In experiments on Mg2Si (Fm-3m), the highest zone-centre phonon is 266.9 cm⁻¹ (300 K, infrared-active TO mode). Within SevenNet-0+D3(BJ) (machine-learned potential), antifluorite dimagnesium silicide (remark: without LO-TO splitting) is found to have a maximum zone-center phonon frequency (no LO-TO splitting) of 254 1/cm.

TiMo2RuN2 in Imm2 was studied in LDA (remark: doubtful: it includes the strain energy of another functional's geometry), where its formation energy from the elements equals -0.73 eV per atom.

Within PBEsol+D3(BJ), MgHgTe2 in I-42d is found to have a theoretical smallest valence-to-conduction band gap at the same k-point of 1.019 eV.

LaCN2Br in P21/m (lattice fixed to that of LaCN2Cl) was studied in r²SCAN, where its average nearest-neighbor distance ⟨d_NN⟩ equals 1.860 Å and its Br-site bond length averaged over the 16 nearest neighbours equals 3.291 Å.